Simulation summary

According to evGW0@r²SCAN, Mg2AsP7 (P1) has a strong-absorption onset (α = 10 μm⁻¹) of 2.804 eV, a reflectivity R(λ = 589 nm) of 29.40 %, a refractive index n (λ = 589 nm) of 3.365, an extinction coefficient κ (λ = 589 nm) of 0.112, a refractive index n (λ = 193 nm) of 2.586 and an extinction coefficient κ (λ = 193 nm) of 2.536.
According to mBEEF, the (010) face of monoclinic magnesium cadmium zinc telluride MgCdZnTe$_{3}$ (Cm) (t$_{film}$ = 8.9 Å) has a computed band-gap energy of 2.40 eV.
At the PBEsol level, neutral Cu on the Zn site (next to 4 Ir and 8 Zn) in tetragonal intermetallic Ir$_{2}$CuZn$_{5}$ (I4/mmm) (calculated in a cell of 32 atoms) shows a near-Fermi-level density of states (DOS, window half-width ≈ 0.4 eV) of 0.323 states/eV per atom.
At the HISS level, monoclinic Si$_{4}$CGe$_{3}$ (Cm) shows a mean atomic volume of 17.9 Å³/atom.
According to rev-vdW-DF2, a neutral Sn vacancy in Y3RuAl3Sn2 (P31m) (27-atom cell) has a near-Fermi-level density of states (DOS, window half-width ≈ 0.4 eV) of 0.442 states/eV per atom.
At the r2SCAN level, substitutional Ni on the Cu site in tetragonal AgCuHgGeS$_{4}$ (I$\bar{4}$) (1 of 4 replaced) shows a computed energy gap between occupied and unoccupied states of 0.000 eV.
At the r2SCAN level, substitutional Al on the Zn site in tetragonal Ti$_{2}$Ir$_{2}$Co$_{2}$ZnGa (P$\bar{4}$m2) (1 of 4 replaced) shows a near-Fermi-level density of states (DOS, window half-width ≈ 0.4 eV) of 0.336 states/eV per atom, a spin polarization ratio near the Fermi energy of 57.69 %, a total magnetization of the cell of 5.437 Bohr magnetons and a largest single-site spin moment (m$_{max}$) of 1.175 Bohr magnetons.
At the r2SCAN level, the (100) face of orthorhombic vanadium niobium oxide VNbO$_{4}$ (Cmm2) (t$_{film}$ = 13.1 Å) shows a computed band-gap energy of 0.00 eV.
At the r2SCAN level, HfZrCu6 (R-3) shows a cell length a of 7.422 Å, a lattice parameter c of 7.123 Å, a ρ$_{calc}$ of 9.543 g cm⁻³, a mean nearest-neighbor separation of 2.492 Å and a minimum nearest-neighbour distance of 2.425 Å.
At the mBEEF level, substitutional Hf on the Ag site in chalcopyrite silver aluminum disulfide (I$\bar{4}$2d) (1 of 8 replaced) (remark: doubtful: it includes the strain energy of another functional's geometry) shows a substitution energy of 2.40 eV.
According to r2SCAN, trigonal yttrium bismuth sulfide Y$_{3}$Bi$_{2}$S (P$\bar{3}$m1) has a computed band-gap energy of 0.00 eV.
At the MN12-SX level, In substituting for Mg (next to 8 Mg and 4 Sc) in Mg5Sc4 (I4/mmm) (20% In) shows a near-Fermi-level density of states (DOS, window half-width ≈ 0.4 eV) of 0.676 states/eV per atom.
At the r2SCAN level, IrBiS (P213) shows a formation energy per atom of -0.35 eV per atom.
At the r2SCAN level, phenacite-type zinc orthogermanate shows a static dielectric constant κ of 7.9. When it is measured, the static permittivity is 7.02 (polycrystal, infrared dispersion analysis).
According to r²SCAN+D4, Se substituting for I (site 3 of 6) in MgI2 (P3m1) (1 in 24) has a total magnetization of the cell of 1 Bohr magnetons and a largest single-site spin moment (m$_{max}$) of 0.552 Bohr magnetons.
At the HSE06 level, the (010) face of orthorhombic barium iridium oxide Ba$_{2}$IrO$_{3}$ (Immm) (t$_{film}$ = 8.0 Å) shows a near-Fermi-level density of states (DOS, window half-width ≈ 0.2 eV) of 0.358 states/eV per atom.
At the HSE03+SOC level, a sheet of TaTe2 (R3m) (3 layers) shows a computed band-gap energy of 0.00 eV. In experiments on bulk TaTe2 (C2/m), the band gap is 0 eV (metallic, no gap).
According to PBEsol, a neutral Ag-site vacancy (next to 3 Ag, 3 Ir and 8 Sc) in rhombohedral intermetallic Sc$_{4}$IrAg$_{3}$ (R$\bar{3}$m) (32-atom supercell, elemental reference states) has a defect formation energy of 0.91 eV.
According to HSE06, the (010) surface of InAlPSb (Cc) (17.0 Å film) has an electron affinity (EA) of 3.84 eV.
According to PBEsol, the (101) face of tetragonal intermetallic Mg$_{2}$TiAu$_{3}$ (P4/mmm) (t$_{film}$ = 6.0 Å) has a specific surface energy of 1.36 J/m^2.
At the HSE06 level, neutral interstitial S in monoclinic thallium lead hafnium sulfide Tl$_{2}$PbHfS$_{4}$ (C2/c) (calculated in a cell of 32 atoms) shows a computed max. energy gap near E$_{F}$ of 1.699 eV and a computed energy gap between occupied and unoccupied states of 1.699 eV.
At the HSE06 level, the (110) face of orthorhombic PbSn$_{2}$S$_{2}$Se (Cmc2$_{1}$) (t$_{film}$ = 5.7 Å) shows a specific surface energy of 0.03 J/m^2.
At the HSE12 level, the (10$\bar{1}$0) face of hexagonal scandium rhodium gallium silicide Sc$_{3}$RhGa$_{3}$Si$_{2}$ (P$\bar{6}$2m) (t$_{film}$ = 11.3 Å) shows a near-Fermi-level density of states (DOS, window half-width ≈ 0.2 eV) of 0.275 states/eV per atom.
According to EV93, a neutral Co-site vacancy (site 2 of 3) in orthorhombic intermetallic Co$_{5}$PtAl$_{6}$ (Cmmm) (calculated in a cell of 36 atoms) has a near-Fermi-level density of states (DOS, window half-width ≈ 0.4 eV) of 0.478 states/eV per atom, a spin polarization ratio near the Fermi energy of 11.84 %, a total magnetization of the cell of 1.536 Bohr magnetons and a largest single-site spin moment (m$_{max}$) of 0.337 Bohr magnetons.
According to HSE06, the (10$\bar{1}$1) face of μ-phase Ta$_{6}$Ni$_{7}$ (t$_{film}$ = 4.1 Å) has a near-Fermi-level density of states (DOS, window half-width ≈ 0.2 eV) of 0.772 states/eV per atom.
According to HSE06, a neutral Cu-site vacancy in rhombohedral intermetallic Mo$_{3}$Ir$_{2}$Cu$_{3}$ (R32) (32-atom supercell, elemental reference states) (remark: doubtful: it includes the strain energy of another functional's geometry) has a defect formation energy of 0.89 eV.
At the PBEsol level, the (11$\bar{2}$0) face of trigonal intermetallic Ti$_{2}$AgCu$_{3}$ (P3m1) (t$_{film}$ = 5.4 Å) shows a near-Fermi-level density of states (DOS, window half-width ≈ 0.2 eV) of 0.946 states/eV per atom.
According to r2SCAN, substitutional As on the Ge site in tetragonal barium gold aluminum germanide BaAuAl$_{2}$Ge (I4mm) (1 of 5 replaced) has a near-Fermi-level density of states (DOS, window half-width ≈ 0.4 eV) of 0.297 states/eV per atom.
At the OFR2 level, a neutral Y-site vacancy in tetragonal intermetallic YTaAl (P4/nmm) (24-atom supercell, elemental reference states) (remark: doubtful: it includes the strain energy of another functional's geometry) shows a defect formation energy of 3.50 eV.
According to r2SCAN, neutral O at an interstitial site in tetragonal intermetallic HfRh$_{6}$Ga (P4/mmm) (calculated in a cell of 32 atoms) has a near-Fermi-level density of states (DOS, window half-width ≈ 0.4 eV) of 0.718 states/eV per atom.
At the HSE06 level, a neutral Mn vacancy in YMnSi (Pnma) (24-atom cell, from the pure elements) (remark: doubtful: it includes the strain energy of another functional's geometry) shows a defect formation energy of 1.14 eV.
At the HSE06 level, monoclinic Y$_{4}$Si$_{3}$GeO$_{14}$ (P2$_{1}$) shows a K$_{0}$ of 153 GPa.